Simulation summary

With PBEsol, we obtain for WMoB4 in P-3m1 (P-3m1 chemical order, 14% hetero-pairs) a length of lattice vector a of 3.002 Å, a c-axis lattice parameter of 13.92 Å, a theoretical density of 9.878 g/cm³ and a mean nearest-neighbour (NN) spacing of 1.932 Å. Calculations on gamma-nickel with PBEsol yield a length of lattice vector a of 3.463 Å, a theoretical density of 9.383 g/cm³ and a mean nearest-neighbour (NN) spacing of 2.449 Å. Experiment gives Ni (Fm-3m) a = 3.52 Å and a density of 8.8 g/cm³. Calculations on Ru2IrNi in P2/m (at p = 5 GPa) with PBEsol yield a length of lattice vector a of 4.494 Å, a cell parameter along the b axis of 2.641 Å, a c-axis lattice parameter of 4.541 Å, a theoretical density of 14.77 g/cm³ and a mean nearest-neighbour (NN) spacing of 2.606 Å. With PBE+U, we obtain for Eu4CoSn12 in Im-3m a length of lattice vector a of 9.716 Å. Calculations on ScBiO3 in Cc with PBEsol yield a length of lattice vector a of 9.833 Å, a cell parameter along the b axis of 5.783 Å, a c-axis lattice parameter of 10.02 Å, a theoretical density of 7.423 g/cm³, a mean nearest-neighbour (NN) spacing of 2.106 Å and an angle between the a and c axes of the conventional cell of 108.5 degrees. With r²SCAN, we obtain for wurtzite aluminium nitride (+2% (0001) biaxial strain) a length of lattice vector a of 3.169 Å, a c-axis lattice parameter of 4.921 Å, a theoretical density of 3.181 g/cm³, a mean nearest-neighbour (NN) spacing of 1.905 Å, a d_min(N–first shell) of 1.905 Å and a distance from N to its farthest first-shell neighbor of 1.912 Å. Experiment gives AlN (hexagonal, P63mc) a = 3.111, c = 4.974 Å (ceramic, after sintering at 4.95 GPa and 1700 C, X-ray diffraction). Experiment gives unstrained AlN (hexagonal, P63mc) a density of 3.26 g/cm³ (theoretical). With PBEsol, we obtain for TaNb3P4 in C2 a length of lattice vector a of 4.693 Å, a cell parameter along the b axis of 11.28 Å, a c-axis lattice parameter of 4.693 Å, a theoretical density of 7.800 g/cm³, a mean nearest-neighbour (NN) spacing of 2.515 Å and an angle between the a and c axes of the conventional cell of 90.08 degrees. With PBEsol, we obtain for GaAlNAs in P3m1 (-1.6% biaxial strain in the (0001) plane) a length of lattice vector a of 3.464 Å, a c-axis lattice parameter of 6.041 Å, a theoretical density of 4.911 g/cm³, a mean nearest-neighbour (NN) spacing of 2.075 Å, a d_min(Ga–first shell) of 1.971 Å and a distance from Ga to its farthest first-shell neighbor of 1.971 Å. Calculations on Zr5Fe2B2C5 in Cmmm with PBE yield a length of lattice vector a of 7.628 Å, a cell parameter along the b axis of 13.25 Å and a c-axis lattice parameter of 3.335 Å. Calculations on AlB4N4P in Cm (at 2.5 GPa) with rev-vdW-DF2 yield a length of lattice vector a of 15.91 Å, a cell parameter along the b axis of 2.718 Å, a c-axis lattice parameter of 4.849 Å, a theoretical density of 2.493 g/cm³, a mean nearest-neighbour (NN) spacing of 1.504 Å and a d_min(N–first shell) of 1.409 Å. With PBEsol, we obtain for NaSr2SiI in P4mm (-2% uniaxial strain along [001]) a length of lattice vector a of 6.081 Å, a c-axis lattice parameter of 5.574 Å, a theoretical density of 2.845 g/cm³, a mean nearest-neighbour (NN) spacing of 3.000 Å, a d_min(Sr–first shell) of 3.060 Å and a distance from Sr to its farthest first-shell neighbor of 3.416 Å. Calculations on MgZn4S5 in R3m (-3% biaxial strain in the (0001) plane) with PBEsol yield a length of lattice vector a of 3.708 Å, a c-axis lattice parameter of 48.04 Å, a theoretical density of 3.885 g/cm³, a mean nearest-neighbour (NN) spacing of 2.305 Å, a d_min(S–first shell) of 2.296 Å and a distance from S to its farthest first-shell neighbor of 2.444 Å. With PBE, we obtain for FeCoB2 in Pmn21 a length of lattice vector a of 2.991 Å, a cell parameter along the b axis of 5.317 Å, a c-axis lattice parameter of 3.959 Å, a theoretical density of 7.196 g/cm³, a mean nearest-neighbour (NN) spacing of 1.960 Å and a d_min(B–first shell) of 1.810 Å. Calculations on KCaCO3F in P-6m2 with PBE yield a length of lattice vector a of 5.153 Å, a c-axis lattice parameter of 4.496 Å, a theoretical density of 2.541 g/cm³ and a mean nearest-neighbour (NN) spacing of 1.782 Å. Experiment gives it a = 5.101, c = 4.455 Å (295 K, diffraction). Calculations on Au2CoAl in P3m1 (at p = 2.5 GPa) with PBEsol yield a length of lattice vector a of 2.825 Å, a c-axis lattice parameter of 8.440 Å, a theoretical density of 13.66 g/cm³, a mean nearest-neighbour (NN) spacing of 2.530 Å and a mean distance d_avg of the 12 nearest atoms from the Au site of 2.819 Å. Calculations on Hf2ZrTaO8 in Pmm2 (-0.5% (001) biaxial strain) with PBE yield a length of lattice vector a of 3.575 Å, a cell parameter along the b axis of 3.579 Å, a c-axis lattice parameter of 10.40 Å, a theoretical density of 9.448 g/cm³, a mean nearest-neighbour (NN) spacing of 2.060 Å and a d_min(Ta–first shell) of 2.039 Å. With PBEsol, we obtain for TaSiC2 in P3m1 a length of lattice vector a of 3.201 Å, a c-axis lattice parameter of 10.94 Å, a theoretical density of 7.975 g/cm³, a mean nearest-neighbour (NN) spacing of 1.965 Å, a d_min(C–first shell) of 1.915 Å and a distance from C to its farthest first-shell neighbor of 2.159 Å. With rev-vdW-DF2, we obtain for WMoSTe3 in P3m1 (+1% (0001) biaxial strain) a length of lattice vector a of 3.475 Å, a c-axis lattice parameter of 13.55 Å, a theoretical density of 8.141 g/cm³, a mean nearest-neighbour (NN) spacing of 2.643 Å, a d_min(Mo–first shell) of 2.469 Å and a distance from Mo to its farthest first-shell neighbor of 2.740 Å. Calculations on TiAsCl in P3m1 (+1% (0001) biaxial strain) with PBE+D3(BJ) yield a length of lattice vector a of 3.491 Å, a c-axis lattice parameter of 5.889 Å, a theoretical density of 4.228 g/cm³, a mean nearest-neighbour (NN) spacing of 2.507 Å, a d_min(As–first shell) of 2.479 Å and a distance from As to its farthest first-shell neighbor of 2.479 Å. Calculations on Sr2TiZrO6 in P4/mmm (at p = 1.5 GPa) with PBEsol yield a length of lattice vector a of 4.021 Å, a c-axis lattice parameter of 7.974 Å, a theoretical density of 5.286 g/cm³, a mean nearest-neighbour (NN) spacing of 2.126 Å, a d_min(Sr–first shell) of 2.754 Å and a distance from Sr to its farthest first-shell neighbor of 2.910 Å. With PBEsol, we obtain for HgGeO3 in C2/m a length of lattice vector a of 14.43 Å, a cell parameter along the b axis of 2.993 Å, a c-axis lattice parameter of 5.780 Å, a theoretical density of 8.773 g/cm³, a mean nearest-neighbour (NN) spacing of 1.924 Å and an angle between the a and c axes of the conventional cell of 103.0 degrees. Calculations on a two-dimensional structure of SnPtS2Se2 with PBEsol yield a length of lattice vector a of 3.664 Å, a cell parameter along the b axis of 6.325 Å, a mean nearest-neighbour (NN) spacing of 2.462 Å and a distance between the outermost atomic planes of 3.108 Å. Calculations on La2Au4AgGa in R-3m with PBE yield a length of lattice vector a of 5.166 Å, a c-axis lattice parameter of 23.72 Å, a theoretical density of 11.29 g/cm³ and a mean nearest-neighbour (NN) spacing of 2.883 Å. With r²SCAN, we obtain for ZrTi6N7 in C2/m (-1.6% (001) biaxial strain) a length of lattice vector a of 13.06 Å, a cell parameter along the b axis of 2.985 Å, a c-axis lattice parameter of 7.504 Å, a theoretical density of 5.819 g/cm³, a mean nearest-neighbour (NN) spacing of 2.082 Å and a d_min(Ti–first shell) of 2.031 Å.